Computed values

hybrid DFT (HSE06) run on BiNbO₄ in I4₁/a, No. 88 finished: volume per atom = 13.4 Å³/atom [measured: BiNbO4 (P-1): volume 13.55 Å³/atom (diffraction)]